Calculated properties

Within vdW-DF-cx, barite (BaSO4) is found to have a rigidity modulus μ of the isotropic aggregate of 20.2 GPa, a polycrystalline Young's modulus E of 54.2 GPa, an aggregate Poisson's ratio of 0.344, an elastic stiffness constant C11 of 96.7 GPa, an elastic stiffness constant C12 of 51.5 GPa and an elastic stiffness constant C13 of 34.6 GPa. In the lab, it shows a shear modulus of 23.8 GPa (barite, isotropic polycrystalline average), a Young's modulus of 57.8 GPa (barite, polycrystal, natural massive barite) and a Poisson's ratio of 0.32 (barite).

Within vdW-DF-cx, CaTi2O4-type MgCr2O4 is found to have a rigidity modulus μ of the isotropic aggregate of 102 GPa, a polycrystalline Young's modulus E of 261 GPa, an aggregate Poisson's ratio of 0.277, an elastic stiffness constant C11 of 348 GPa, an elastic stiffness constant C12 of 118 GPa and an elastic stiffness constant C13 of 75.0 GPa.

Within HSE06, Ir1 Nb1 [P4/mmm] is found to have a rigidity modulus μ of the isotropic aggregate of 113 GPa, a polycrystalline Young's modulus E of 300 GPa, an aggregate Poisson's ratio of 0.327, an elastic stiffness constant C11 of 474 GPa, an elastic stiffness constant C12 of 175 GPa and an elastic stiffness constant C13 of 199 GPa. As measured, it has a Young's modulus of 268 GPa (L1_0).

Within r2SCAN, LaB6 [Pm-3m] is found to have a rigidity modulus μ of the isotropic aggregate of 139 GPa, a polycrystalline Young's modulus E of 332 GPa, an elastic stiffness constant C11 of 491 GPa, an elastic stiffness constant C12 of 24.2 GPa, an elastic stiffness constant C13 of 24.2 GPa and an elastic stiffness constant C33 of 491 GPa. In experiments on it, the Young's modulus is 478.56 GPa (293 K), the C11 is 453.3 GPa (single crystal, 300 K, sound velocity) and the C12 is 18.2 GPa (single crystal, 300 K, sound velocity).

skutterudite IrAs3 was studied in r2SCANh, where its rigidity modulus μ of the isotropic aggregate equals 103 GPa, its polycrystalline Young's modulus E equals 251 GPa, its aggregate Poisson's ratio equals 0.222, its elastic stiffness constant C11 equals 299 GPa, its elastic stiffness constant C12 equals 76.4 GPa and its elastic stiffness constant C13 equals 76.4 GPa.

Ba2 Cu4 O8 Y1 [Cmmm] was studied in vdW-DF3-opt2, where its rigidity modulus μ of the isotropic aggregate equals 45.7 GPa, its polycrystalline Young's modulus E equals 121 GPa, its aggregate Poisson's ratio equals 0.328, its elastic stiffness constant C11 equals 259 GPa, its elastic stiffness constant C12 equals 80.6 GPa and its elastic stiffness constant C13 equals 111 GPa.

Within optB86b-vdW, tetragonal zircon BiVO4 [I4_1/amd] is found to have a rigidity modulus μ of the isotropic aggregate of 35.6 GPa, a polycrystalline Young's modulus E of 97.2 GPa, an aggregate Poisson's ratio of 0.365, an elastic stiffness constant C11 of 201 GPa, an elastic stiffness constant C12 of 43.7 GPa and an elastic stiffness constant C13 of 86.3 GPa.

Within LDA, rock-salt YbS is found to have a rigidity modulus μ of the isotropic aggregate of 62.6 GPa, a polycrystalline Young's modulus E of 149 GPa, an aggregate Poisson's ratio of 0.191, an elastic stiffness constant C11 of 221 GPa, an elastic stiffness constant C12 of 10.3 GPa and an elastic stiffness constant C13 of 10.3 GPa.

AlB2-type TaB2 [P6/mmm] was studied in PBE+D3, where its rigidity modulus μ of the isotropic aggregate equals 213 GPa, its polycrystalline Young's modulus E equals 523 GPa, its aggregate Poisson's ratio equals 0.227, its elastic stiffness constant C11 equals 632 GPa, its elastic stiffness constant C12 equals 143 GPa and its elastic stiffness constant C13 equals 218 GPa. In experiments on it, the shear modulus is 228 GPa (powder) and the Young's modulus is 478 GPa (ceramic, 298 K, extrapolated to zero porosity).

Within r2SCAN+D4, Rh [Fm-3m] is found to have a rigidity modulus μ of the isotropic aggregate of 168 GPa, a polycrystalline Young's modulus E of 423 GPa, an aggregate Poisson's ratio of 0.260, an elastic stiffness constant C11 of 461 GPa, an elastic stiffness constant C12 of 210 GPa and an elastic stiffness constant C13 of 210 GPa. When it is measured, the shear modulus is 149 GPa, the Young's modulus is 380 GPa (fcc, 298 K, annealed), the Poisson's ratio is 0.26 (fcc, 298 K, annealed), the C11 is 413 GPa (single crystal) and the C12 is 194 GPa (fcc, 300 K).

Within revPBE+D3, Mg1 O1 [Fm-3m] is found to have a rigidity modulus μ of the isotropic aggregate of 134 GPa, a polycrystalline Young's modulus E of 314 GPa, an aggregate Poisson's ratio of 0.172, an elastic stiffness constant C11 of 316 GPa, an elastic stiffness constant C12 of 81.6 GPa and an elastic stiffness constant C13 of 81.6 GPa. When it is measured, the shear modulus is 128 GPa (recommended reference value G0, fully dense), the Young's modulus is 320 GPa (cubic), the Poisson's ratio is 0.18 (295 K, Voigt-Reuss-Hill average of measured elastic constants), the C11 is 286 GPa (single crystal, 298 K, adiabatic) and the C12 is 96 GPa.

Within PBE+D3, Ga1 Li1 O2 [Pna2_1] is found to have a rigidity modulus μ of the isotropic aggregate of 47.2 GPa, a polycrystalline Young's modulus E of 121 GPa, an aggregate Poisson's ratio of 0.281, an elastic stiffness constant C11 of 172 GPa, an elastic stiffness constant C12 of 71.4 GPa and an elastic stiffness constant C13 of 54.7 GPa.

Within revTPSS, NbRh3 [Pm-3m] is found to have a rigidity modulus μ of the isotropic aggregate of 168 GPa, a polycrystalline Young's modulus E of 421 GPa, an aggregate Poisson's ratio of 0.253, an elastic stiffness constant C11 of 448 GPa, an elastic stiffness constant C12 of 202 GPa and an elastic stiffness constant C13 of 202 GPa.

Within rVV10, mullite-type BiMn2O5 is found to have a rigidity modulus μ of the isotropic aggregate of 69.4 GPa, a polycrystalline Young's modulus E of 180 GPa, an aggregate Poisson's ratio of 0.295, an elastic stiffness constant C11 of 170 GPa, an elastic stiffness constant C12 of 106 GPa and an elastic stiffness constant C13 of 94.3 GPa.

dioptase (CuSiO3·H2O) was studied in r2SCAN+U, where its rigidity modulus μ of the isotropic aggregate equals 44.2 GPa, its polycrystalline Young's modulus E equals 115 GPa, its aggregate Poisson's ratio equals 0.305, its elastic stiffness constant C11 equals 159 GPa, its elastic stiffness constant C12 equals 73.4 GPa and its elastic stiffness constant C13 equals 61.6 GPa.

Within MS2, calcite (CaCO3) is found to have a rigidity modulus μ of the isotropic aggregate of 33.4 GPa, a polycrystalline Young's modulus E of 87.9 GPa, an aggregate Poisson's ratio of 0.317, an elastic stiffness constant C11 of 156 GPa, an elastic stiffness constant C12 of 61.1 GPa and an elastic stiffness constant C13 of 58.1 GPa. In experiments on it, the shear modulus is 32 GPa (295 K, Voigt-Reuss-Hill average of measured elastic constants), the Young's modulus is 84.3 GPa (calcite), the Poisson's ratio is 0.32 (calcite, isotropic polycrystal average), the C11 is 137 GPa (calcite, single crystal, 298 K), the C12 is 53.9 GPa (calcite) and the C13 is 53.4 GPa (calcite, single crystal, 298 K).

NaSi3BO8 [P-1] was studied in HSE06+D3, where its rigidity modulus μ of the isotropic aggregate equals 52.0 GPa, its polycrystalline Young's modulus E equals 128 GPa, its aggregate Poisson's ratio equals 0.232, its elastic stiffness constant C11 equals 235 GPa, its elastic stiffness constant C12 equals 13.9 GPa and its elastic stiffness constant C13 equals 53.0 GPa.

rock-salt LiF was studied in LDA, where its rigidity modulus μ of the isotropic aggregate equals 62.3 GPa, its polycrystalline Young's modulus E equals 151 GPa, its aggregate Poisson's ratio equals 0.211, its elastic stiffness constant C11 equals 159 GPa, its elastic stiffness constant C12 equals 51.0 GPa and its elastic stiffness constant C13 equals 51.0 GPa. In the lab, LiF (Fm-3m) shows a shear modulus of 51.5 GPa (treated as isotropic solid), a Young's modulus of 112 GPa, a Poisson's ratio of 0.216 (rock salt, 295 K, adiabatic, Hill average from single-crystal constants, ultrasonic pulse), a C11 of 111.2 GPa (single crystal, 300 K) and a C12 of 47.67 GPa (NaCl type, single crystal, 298 K, adiabatic).

Cu1 In1 Te2 [I-42d] was studied in HSE06+D3, where its rigidity modulus μ of the isotropic aggregate equals 21.9 GPa, its polycrystalline Young's modulus E equals 57.9 GPa, its aggregate Poisson's ratio equals 0.324, its elastic stiffness constant C11 equals 72.6 GPa, its elastic stiffness constant C12 equals 46.4 GPa and its elastic stiffness constant C13 equals 46.0 GPa. Experimentally, it has a Young's modulus of 64 GPa (chalcopyrite, ultrasound) and a Poisson's ratio of 0.313.

skutterudite LaRu4Sb12 was studied in PBEsol, where its rigidity modulus μ of the isotropic aggregate equals 53.8 GPa, its polycrystalline Young's modulus E equals 138 GPa, its aggregate Poisson's ratio equals 0.285, its elastic stiffness constant C11 equals 211 GPa, its elastic stiffness constant C12 equals 55.1 GPa and its elastic stiffness constant C13 equals 55.1 GPa. As measured, it has a C11 of 167.6 GPa (single crystal, 77 K, ultrasound).

B6 Ca1 [Pm-3m] was studied in MS2, where its rigidity modulus μ of the isotropic aggregate equals 90.8 GPa, its polycrystalline Young's modulus E equals 229 GPa, its aggregate Poisson's ratio equals 0.259, its elastic stiffness constant C11 equals 465 GPa, its elastic stiffness constant C12 equals 4.5 GPa and its elastic stiffness constant C13 equals 4.5 GPa. Experiment gives it a Young's modulus of 452 GPa (B6 Ca1 type).

α-NiS [P6_3/mmc] was studied in OFR2, where its rigidity modulus μ of the isotropic aggregate equals 19.2 GPa, its polycrystalline Young's modulus E equals 55.1 GPa, its aggregate Poisson's ratio equals 0.439, its elastic stiffness constant C11 equals 193 GPa, its elastic stiffness constant C12 equals 153 GPa and its elastic stiffness constant C13 equals 107 GPa.

Within revTPSS, B2 CoAl [Pm-3m] is found to have a rigidity modulus μ of the isotropic aggregate of 136 GPa, a polycrystalline Young's modulus E of 333 GPa, an aggregate Poisson's ratio of 0.221, an elastic stiffness constant C11 of 340 GPa, an elastic stiffness constant C12 of 129 GPa and an elastic stiffness constant C13 of 129 GPa. In experiments on CoAl (Pm-3m), the Young's modulus is 300 GPa.

Within r2SCAN, infinite-layer LaNiO2 is found to have a rigidity modulus μ of the isotropic aggregate of 73.0 GPa, a polycrystalline Young's modulus E of 190 GPa, an aggregate Poisson's ratio of 0.302, an elastic stiffness constant C11 of 322 GPa, an elastic stiffness constant C12 of 142 GPa and an elastic stiffness constant C13 of 69.1 GPa.

rock-salt RbBr [Fm-3m] was studied in HSEsol, where its rigidity modulus μ of the isotropic aggregate equals 7.20 GPa, its polycrystalline Young's modulus E equals 18.5 GPa, its aggregate Poisson's ratio equals 0.285, its elastic stiffness constant C11 equals 34.5 GPa, its elastic stiffness constant C12 equals 4.3 GPa and its elastic stiffness constant C13 equals 4.3 GPa. Experiment gives it a shear modulus of 6.46 GPa (rock salt, single crystal, 300 K, Hill average of measured single-crystal constants, ultrasonic pulse), a Young's modulus of 16.71 GPa (NaCl structure, polycrystal, 298 K, Voigt-Reuss-Hill average of single-crystal constants, from single-crystal elastic constants), a Poisson's ratio of 0.297 (rock salt, single crystal, 300 K, Hill average of measured single-crystal constants, ultrasonic pulse), a C11 of 31.4 GPa (NaCl type, single crystal, 298 K) and a C12 of 4.8 GPa (NaCl type, single crystal, 298 K).

Within r2SCAN, Ce1 S1 [Fm-3m] is found to have a rigidity modulus μ of the isotropic aggregate of 45.0 GPa, a polycrystalline Young's modulus E of 113 GPa, an aggregate Poisson's ratio of 0.254, an elastic stiffness constant C11 of 200 GPa, an elastic stiffness constant C12 of 14.9 GPa and an elastic stiffness constant C13 of 14.9 GPa.

PbAlO(BO3) [Pnma] was studied in r2SCAN+rVV10, where its rigidity modulus μ of the isotropic aggregate equals 55.8 GPa, its polycrystalline Young's modulus E equals 139 GPa, its aggregate Poisson's ratio equals 0.251, its elastic stiffness constant C11 equals 95.4 GPa, its elastic stiffness constant C12 equals 40.4 GPa and its elastic stiffness constant C13 equals 92.6 GPa.

Within LAK, magnesite (MgCO3) [R-3c] is found to have a rigidity modulus μ of the isotropic aggregate of 74.0 GPa, a polycrystalline Young's modulus E of 185 GPa, an aggregate Poisson's ratio of 0.249, an elastic stiffness constant C11 of 277 GPa, an elastic stiffness constant C12 of 78.9 GPa and an elastic stiffness constant C13 of 63.9 GPa. Measurements on MgCO3 (R-3c) find a shear modulus of 68 GPa (magnesite), a Young's modulus of 169.7 GPa (magnesite), a Poisson's ratio of 0.251 (calcite type, 298 K, Hill average of single-crystal stiffnesses, ultrasonic pulse), a C11 of 259 GPa (magnesite), a C12 of 75.6 GPa (ultrasonic) and a C13 of 58.8 GPa (ultrasonic).

Within r2SCAN, cubic SrF2 [Fm-3m] is found to have a rigidity modulus μ of the isotropic aggregate of 35.6 GPa, a polycrystalline Young's modulus E of 92.0 GPa, an aggregate Poisson's ratio of 0.294, an elastic stiffness constant C11 of 128 GPa, an elastic stiffness constant C12 of 47.9 GPa and an elastic stiffness constant C13 of 47.9 GPa. Experimentally, it has a shear modulus of 34.9 GPa (260 K, Hill average of single-crystal elastic constants), a Young's modulus of 89 GPa, a Poisson's ratio of 0.29, a C11 of 124 GPa (cubic, single crystal, 298 K) and a C12 of 44.6 GPa (single crystal, 298 K, adiabatic).

hexagonal VB2 was studied in r2SCAN+D3, where its rigidity modulus μ of the isotropic aggregate equals 267 GPa, its polycrystalline Young's modulus E equals 620 GPa, its aggregate Poisson's ratio equals 0.161, its elastic stiffness constant C11 equals 740 GPa, its elastic stiffness constant C12 equals 124 GPa and its elastic stiffness constant C13 equals 129 GPa. Experiment gives it a Young's modulus of 510 GPa.

rock-salt HfC [Fm-3m] was studied in revPBE, where its rigidity modulus μ of the isotropic aggregate equals 178 GPa, its polycrystalline Young's modulus E equals 423 GPa, its aggregate Poisson's ratio equals 0.190, its elastic stiffness constant C11 equals 481 GPa, its elastic stiffness constant C12 equals 100 GPa and its elastic stiffness constant C13 equals 100 GPa. As measured, it has a shear modulus of 193 GPa (B1 NaCl), a Young's modulus of 424.4 GPa (NaCl type, 298 K, sample density 11.94 g/cm3, not fully dense), a Poisson's ratio of 0.18 (298 K), a C11 of 500 GPa and a C12 of 114 GPa (B1 NaCl, 298 K).

C1 Co1 O3 [R-3c] was studied in vdW-DF2, where its rigidity modulus μ of the isotropic aggregate equals 47.8 GPa, its polycrystalline Young's modulus E equals 125 GPa, its aggregate Poisson's ratio equals 0.311, its elastic stiffness constant C11 equals 211 GPa, its elastic stiffness constant C12 equals 102 GPa and its elastic stiffness constant C13 equals 67.5 GPa.